TiGeNbTe$_4$ (P1, #1) by r2SCAN+rVV10 => volume 26.4 Å³ per atom
Ag2InAlO4 (P3) by DFT-r2SCAN => volume 12.9 Å³ per atom
InC (F-43m) by r2SCAN+rVV10 => volume 16.8 Å³ per atom
HfGaN$_2$ (R$\bar{3}$m, #166) by DFT-r2SCAN => volume 13.8 Å³ per atom
PbMgK$_2$ (Cmcm, #63) by DFT-r2SCAN => volume 39.9 Å³ per atom
In$_6$SrLi$_6$Ge$_6$ (R$\bar{3}$m, #166), no spin by DFT-r2SCAN => volume 21.8 Å³ per atom
Bi$_4$As$_2$S$_3$ (Pnma, #62) by HSE06+D3 => volume 26.3 Å³ per atom
CuCoScF7 (P1) by r2SCAN+U => volume 12.2 Å³ per atom
Ba2Ru2ZnSb4 (P4/nmm) by DFT-r2SCAN => volume 27.6 Å³ per atom
Zn2SnO3(CO3) (P2/m) by r2SCAN+rVV10 => volume 11.0 Å³ per atom
BaAs$_2$O$_6$ (P4$_1$32, #213) by DFT-PBEsol => volume 13.1 Å³ per atom
SnZnSiO$_5$ (C2/c, #15) by r2SCAN+rVV10 => volume 12.3 Å³ per atom
Ti$_2$C (dititanium carbide) (P$\bar{3}$m1, #164) by optB86b-vdW => volume 13.1 Å³ per atom
Zn$_2$HgMgTe$_4$ (I$\bar{4}$, #82) by r2SCAN+rVV10 => volume 30.9 Å³ per atom
Al$_{14}$Au$_9$Sm$_2$ (I4/mmm, #139) by DFT-r2SCAN => volume 18.8 Å³ per atom
Mn$_2$SiO$_4$ (manganese orthosilicate) (I$\bar{4}$2d, #122) by r2SCAN+U => volume 12.3 Å³ per atom [lab value: Mn2SiO4 (Pnma): volume = 11.61 Å³/atom (diffraction)]